First-principles data

- CaBi2O6 (P-31m): DFT (LDA) calculated E_gap 1.26 eV
- CaHgAl4Ge2 (R-3m): BEEF-vdW calculated E_gap 0.00 eV
- intermetallic URhSn (P-62m): LDA+SOC calculated E_gap 0.00 eV
- InS (Pnnm), +3.38% shear strain between [010] and [100]: DFT-HSE06 calculated E_gap 2.09 eV; vs measured: unstrained InS (Pnnm): band gap = 1.9 eV (single crystal, 300 K, optical measurements)